Calculated properties

## Ti4PtNiAl6 (space group Imm2)
HSE06 hybrid DFT results
cell volume per atom: 15.0 Å³ per atom

## orthorhombic C2N2Te (space group Cmce)
r2SCAN+D3(BJ) results
cell volume per atom: 21.8 Å³ per atom

## CoNi4Cu3 (space group P2/m), +1% biaxial strain in the (001) plane
PET-OMat-S (machine-learned potential) results
cell volume per atom: 11.3 Å³ per atom

## orthorhombic C4H10N2O4 (space group P2_12_12_1), at 4 GPa
PET-MAD-S 1.6+D3(BJ) (machine-learned potential) results
cell volume per atom: 6.9 Å³ per atom
experiment: C4H10N2O4 (P212121) at ambient pressure: volume = 8.11 Å³/atom (diffraction)